compound, space group, system, functional, remark, result, experiment
GdRh₃Pd₂, P6₃22, -, PBE+U, -, lattice constant a 4.952 angstrom; c 9.255 angstrom, -
ordered WGe₀.₅Si₁.₅, Cm, -, r²SCAN, -, lattice constant a 8.533 angstrom; b 3.241 angstrom; c 6.487 angstrom; density 10.50 g cm⁻³; mean nearest-neighbour distance 2.599 angstrom; conventional-cell β 112.3 degrees, -
ordered In₀.₇₅Ga₀.₂₅Te₀.₅Se₀.₅, R3m, +1.2% (0001) biaxial strain, HSE06+D3, -, lattice constant a 4.161 angstrom; c 51.69 angstrom; density 5.317 g cm⁻³; mean nearest-neighbour distance 2.707 angstrom; d_min(Ga–first shell) 2.594 angstrom; largest Ga–ligand distance in the first coordination shell 2.636 angstrom, -
CI₂Se₄, Pna2₁, at p = 4 GPa, HSE06+D3, -, lattice constant a 21.10 angstrom; b 3.959 angstrom; c 8.430 angstrom; density 5.487 g cm⁻³; mean nearest-neighbour distance 2.162 angstrom; d_min(I–first shell) 2.636 angstrom, -
Sn2ZrS4Te2, P-3m1, -, r²SCAN+rVV10, -, lattice constant a 3.794 angstrom; c 18.79 angstrom; density 5.047 g cm⁻³; mean nearest-neighbour distance 2.671 angstrom; d_min(S–first shell) 2.597 angstrom; largest S–ligand distance in the first coordination shell 2.616 angstrom, -
pyrite-type GeN₂, Pa-3, -, HSE, -, lattice constant a 4.657 angstrom; density 6.621 g cm⁻³; mean nearest-neighbour distance 1.628 angstrom; d_min(Ge–first shell) 2.001 angstrom; largest Ge–ligand distance in the first coordination shell 2.001 angstrom, a = 4.67 Å
2H-TaS2, P63/mmc, +1.2% uniaxial strain along [1-100], r²SCAN+D3(BJ), -, lattice constant a 3.346 angstrom; c 12.09 angstrom; density 7.001 g cm⁻³; mean nearest-neighbour distance 2.465 angstrom; d_min(S–first shell) 2.465 angstrom; largest S–ligand distance in the first coordination shell 2.477 angstrom, "unstrained TaS2 (2H, P63/mmc): a = 3.315 Å; unstrained TaS2 (hexagonal, P63/mmc): density 6.86 g/cm³"
C₁₈H₁₄N₂O₂S₂, P2₁/c, -, r²SCAN+D3(BJ), doubtful: two programs disagree under rVV10, lattice constant a 3.863 angstrom, "a = 3.983, b = 10.6, c = 18.559 Å (single crystal, 296.2 K, single-crystal X-ray diffraction, on the paper's own axes)"
L12 PtNi3, Pm-3m, -, GGA-PBEsol, -, lattice constant a 3.599 angstrom; density 13.22 g cm⁻³; mean nearest-neighbour distance 2.545 angstrom; d_min(Pt–first shell) 2.545 angstrom; largest Pt–ligand distance in the first coordination shell 2.545 angstrom, a = 3.65 Å (L1_2)
ordered Mg₀.₅Zn₀.₅O, Pmmn, -, GGA-PBEsol, -, lattice constant a 3.008 angstrom; b 4.241 angstrom; c 5.987 angstrom; density 5.291 g cm⁻³; mean nearest-neighbour distance 2.105 angstrom; minimum distance from Zn to any other atom 2.120 angstrom, -
kyanite (Al₂SiO₅), P-1, -, r²SCAN, -, lattice constant a 5.568 angstrom; b 7.123 angstrom; c 7.851 angstrom; density 3.671 g cm⁻³; mean nearest-neighbour distance 1.717 angstrom; d_min(O–first shell) 1.623 angstrom, "a = 7.12, b = 7.848, c = 5.574 Å (single crystal, single-crystal X-ray diffraction, on the paper's own axes), density 3.59 g/cm³ (kyanite)"
Sc₄PtNi₂Al, R-3m, -, r²SCAN, -, lattice constant a 4.572 angstrom; c 22.81 angstrom; density 6.263 g cm⁻³; mean nearest-neighbour distance 2.739 angstrom; d_min(Sc–first shell) 2.684 angstrom; largest Sc–ligand distance in the first coordination shell 3.224 angstrom, -
YPd₄Cu₂Si, R-3m, -1.5% (0001) biaxial strain, r²SCAN, -, lattice constant a 4.312 angstrom; c 22.47 angstrom; density 9.223 g cm⁻³; mean nearest-neighbour distance 2.513 angstrom; d_min(Si–first shell) 2.337 angstrom; largest Si–ligand distance in the first coordination shell 2.597 angstrom, -
ZrTi₂MoN₄, R3m, -1% (0001) biaxial strain, r²SCAN, -, lattice constant a 3.044 angstrom; c 30.46 angstrom; density 6.908 g cm⁻³; mean nearest-neighbour distance 2.143 angstrom; d_min(Zr–first shell) 2.234 angstrom; largest Zr–ligand distance in the first coordination shell 2.240 angstrom, -
Sr₃AsClBr₂, P4/mmm, +1% (001) biaxial strain, HSE, -, lattice constant a 6.237 angstrom; c 6.267 angstrom; density 3.631 g cm⁻³; mean nearest-neighbour distance 3.118 angstrom; d_min(Cl–first shell) 3.118 angstrom; largest Cl–ligand distance in the first coordination shell 3.118 angstrom, -
tetragonal AgInSe₂, -, [001] axis strained uniaxially by +0.8%, HSE, -, lattice constant a 6.144 angstrom; c 11.99 angstrom; density 5.586 g cm⁻³; mean nearest-neighbour distance 2.623 angstrom; d_min(Se–first shell) 2.605 angstrom; largest Se–ligand distance in the first coordination shell 2.674 angstrom, "unstrained AgInSe2 (chalcopyrite, I-42d): a = 6.102, c = 11.69 Å (298 K), density 5.82 g/cm³ (298 K)"
ScTaC₂, Pmmn, -, r²SCAN, -, lattice constant a 3.203 angstrom; b 4.527 angstrom; c 6.477 angstrom; density 8.837 g cm⁻³; mean nearest-neighbour distance 2.221 angstrom; d_min(Sc–first shell) 2.267 angstrom, -
Cs₂H₂SSe, P1, -, GGA-PBEsol, -, lattice constant a 4.894 angstrom; b 5.379 angstrom; c 7.254 angstrom; density 3.386 g cm⁻³; mean nearest-neighbour distance 2.011 angstrom, -
MgPb₄SSe₄, I4/m, at p = 3 GPa, HSE, -, lattice constant a 9.292 angstrom; c 5.982 angstrom; density 7.722 g cm⁻³; mean nearest-neighbour distance 2.778 angstrom; d_min(Pb–first shell) 2.859 angstrom; largest Pb–ligand distance in the first coordination shell 3.159 angstrom, -
Co₄Fe₃Ni, P-4m2, at p = 3 GPa, GGA-PBEsol, -, lattice constant a 3.436 angstrom; c 7.155 angstrom; density 9.084 g cm⁻³; mean nearest-neighbour distance 2.429 angstrom; d_min(Co–first shell) 2.429 angstrom; largest Co–ligand distance in the first coordination shell 2.515 angstrom, -
ordered Sn₀.₂Ge₀.₄Si₀.₄, Imm2, [100] axis strained uniaxially by +3%, r²SCAN, -, lattice constant a 4.183 angstrom; b 4.058 angstrom; c 28.58 angstrom; density 4.383 g cm⁻³; mean nearest-neighbour distance 2.475 angstrom; d_min(Si–first shell) 2.407 angstrom, -
ScNiGa, P-62m, -1.5% uniaxial strain along [1-100], r²SCAN, -, lattice constant a 6.727 angstrom; c 3.491 angstrom; density 6.251 g cm⁻³; mean nearest-neighbour distance 2.552 angstrom; d_min(Ga–first shell) 2.454 angstrom; largest Ga–ligand distance in the first coordination shell 3.021 angstrom, -
In₂SnC, P6₃/mmc, -, r²SCAN, -, lattice constant a 3.524 angstrom; c 14.78 angstrom; density 7.530 g cm⁻³; mean nearest-neighbour distance 2.582 angstrom, -
C₁₀H₆Cl₂CuI₄N₂, P-1, -, r²SCAN+D3(BJ), -, lattice constant a 6.599 angstrom; b 8.433 angstrom; c 8.864 angstrom; density 2.994 g cm⁻³; mean nearest-neighbour distance 1.440 angstrom, "a = 6.679, b = 8.508, c = 8.869 Å (single crystal, 293 K, single-crystal X-ray diffraction, on the paper's own axes)"
Ni₃Zn₃Ga₂, Pmmm, -, GGA-PBEsol, -, lattice constant a 3.777 angstrom; b 3.816 angstrom; c 6.807 angstrom; density 8.659 g cm⁻³; mean nearest-neighbour distance 2.509 angstrom, -
ordered Sc₀.₄In₀.₄Al₀.₂N, R-3m, "R-3m ordered phase, 0% dissimilar pairs", r²SCAN, -, lattice constant a 3.183 angstrom; c 38.67 angstrom; density 6.117 g cm⁻³; mean nearest-neighbour distance 2.227 angstrom, -
Sn5Ge3O8, P4mm, -, rev-vdW-DF2, -, lattice constant a 3.756 angstrom; c 18.73 angstrom; density 5.904 g cm⁻³; mean nearest-neighbour distance 2.164 angstrom; d_min(Sn–first shell) 2.218 angstrom; largest Sn–ligand distance in the first coordination shell 2.231 angstrom, -
PbMn₂Cl₆, P-31m, [0001] axis strained uniaxially by -1%, GGA-PBEsol, -, lattice constant a 6.467 angstrom; c 6.116 angstrom; density 3.971 g cm⁻³; mean nearest-neighbour distance 2.537 angstrom; d_min(Mn–first shell) 2.494 angstrom; largest Mn–ligand distance in the first coordination shell 2.494 angstrom, -
Ni₃Ga, I4/mmm, [110] axis strained uniaxially by -0.75%, r²SCAN, -, lattice constant a 3.625 angstrom; c 6.719 angstrom; density 9.246 g cm⁻³; mean nearest-neighbour distance 2.471 angstrom; d_min(Ga–first shell) 2.471 angstrom; largest Ga–ligand distance in the first coordination shell 2.571 angstrom, -
Co₄Zn, I4/m, all spins aligned parallel, GGA-PBEsol, -, lattice constant a 5.540 angstrom; c 3.518 angstrom; density 9.261 g cm⁻³; mean nearest-neighbour distance 2.428 angstrom, -
Sr₂SnH₈, C2/m, +1% (001) biaxial strain, HSE, -, lattice constant a 9.981 angstrom; b 7.611 angstrom; c 4.599 angstrom; density 3.051 g cm⁻³; mean nearest-neighbour distance 2.054 angstrom; d_min(H–first shell) 1.781 angstrom, -
ZrTaNb, P3m1, -, r²SCAN, -, lattice constant a 4.755 angstrom; c 2.987 angstrom; density 10.37 g cm⁻³; mean nearest-neighbour distance 2.873 angstrom; d_min(Nb–first shell) 2.848 angstrom; largest Nb–ligand distance in the first coordination shell 2.987 angstrom, -